Calculations on CdMgO4Zn2 in P4mm with DFT-LDA yield a mean density of states in a window of roughly ±0.2 eV centred on E_F of 0.048 states/eV per atom. With DFT (PBEsol), we obtain for TaWC2 in P4/mmm (+1.5% biaxial strain in the (001) plane, other dimensions held) a mean density of states in a window of roughly ±0.2 eV centred on E_F of 0.408 states/eV per atom, a Fermi velocity averaged over the Fermi surface of 8.171 10⁵ m/s and an average in-plane stress (tensile positive) of 13.33 GPa. With DFT (PBEsol), we obtain for Ga2NP in P3m1 (-1.5% biaxial strain in the (0001) plane, other dimensions held) a mean density of states in a window of roughly ±0.2 eV centred on E_F of 0.084 states/eV per atom, a strain energy E_s of 5.970 meV per atom and an average in-plane stress (tensile positive) of -4.166 GPa. Calculations on a 2D sheet of NbSe2 (+2.4% biaxial strain in its plane) with SCAN yield a mean density of states in a window of roughly ±0.2 eV centred on E_F of 0.952 states/eV per atom, a strain energy E_s of 15.05 meV per atom and an avg. in-plane σ_2D (tension > 0) of 2.823 N/m. With PBE+D3(BJ), we obtain for HfTiSe4 in C2/m (-2.25% biaxial strain in the (001) plane, other dimensions held) a mean density of states in a window of roughly ±0.2 eV centred on E_F of 0.224 states/eV per atom, a strain energy E_s of 7.623 meV per atom and an average in-plane stress (tensile positive) of -2.433 GPa. With DFT (PBEsol), we obtain for AsMn in P63/mmc (started as wurtzite) (remark: not the ground state) a mean density of states in a window of roughly ±0.2 eV centred on E_F of 0.963 states/eV per atom, a Fermi velocity averaged over the Fermi surface of 3.373 10⁵ m/s, a spin polarization near E_F of -28.67 %, a largest on-site spin moment of 3.047 μ_B and a structural energy difference relative to the Pnma form of 439.5 meV per atom. Measurements on it find an ordered moment of 3.4 μB (NiAs type, for Mn). With WC, we obtain for NbP in P-6m2 (+1% biaxial strain in the (0001) plane) a mean density of states in a window of roughly ±0.2 eV centred on E_F of 0.284 states/eV per atom and a Fermi velocity averaged over the Fermi surface of 3.179 10⁵ m/s. Calculations on MoReS4 in P-6m2 with r2SCAN meta-GGA yield a mean density of states in a window of roughly ±0.2 eV centred on E_F of 0.397 states/eV per atom, a spin polarization near E_F of 61.88 % and a largest on-site spin moment of 0.771 μ_B. With r2SCAN meta-GGA, we obtain for CNVW in Pmn21 a mean density of states in a window of roughly ±0.2 eV centred on E_F of 0.118 states/eV per atom. Calculations on NbSiTa in Ima2 with r2SCAN meta-GGA yield a mean density of states in a window of roughly ±0.2 eV centred on E_F of 0.570 states/eV per atom. Calculations on MoN in I4/mmm with PBE+D3(BJ) yield a mean density of states in a window of roughly ±0.2 eV centred on E_F of 0.458 states/eV per atom, a Fermi velocity averaged over the Fermi surface of 4.835 10⁵ m/s and a structural energy difference relative to the P63mc form of 321.9 meV per atom. Calculations on CdP2Sn in R3m (-2.4% uniaxial strain along [1-100]) with LAK yield a mean density of states in a window of roughly ±0.2 eV centred on E_F of 0.052 states/eV per atom. With r²SCAN+D3(BJ), we obtain for Te2Zr in P-3m1 a mean density of states in a window of roughly ±0.2 eV centred on E_F of 0.204 states/eV per atom, a Fermi velocity averaged over the Fermi surface of 4.013 10⁵ m/s, a polycrystalline shear modulus in the Voigt-Reuss-Hill approximation of 20.40 GPa, a VRH-averaged elastic modulus E of 48.83 GPa, a c11 of 75.58 GPa and a c12 of 15.11 GPa. Calculations on AlGaSb2 in Cm (+2% biaxial strain in the (001) plane, other dimensions held) with AM05 yield a mean density of states in a window of roughly ±0.2 eV centred on E_F of 0.397 states/eV per atom, a strain energy E_s of 8.129 meV per atom and an average in-plane stress (tensile positive) of 2.557 GPa. Calculations on HfSi4TaTi2 in Pmmm with DFT-LDA yield a mean density of states in a window of roughly ±0.2 eV centred on E_F of 0.598 states/eV per atom. With DFT (PBEsol), we obtain for Nd2CuO4 in I4/mmm (+0.75% biaxial strain in the (001) plane) a mean density of states in a window of roughly ±0.2 eV centred on E_F of 1.686 states/eV per atom, a spin polarization near E_F of 95.38 %, a largest on-site spin moment of 2.754 μ_B, a strain energy E_s of 1.784 meV per atom and an average in-plane stress (tensile positive) of 2.990 GPa. When Nd2CuO4 (I4/mmm) is measured, the ordered moment is 1.3 μB (for Nd, roughly, at 0.4 K, by neutron scattering, on a single crystal).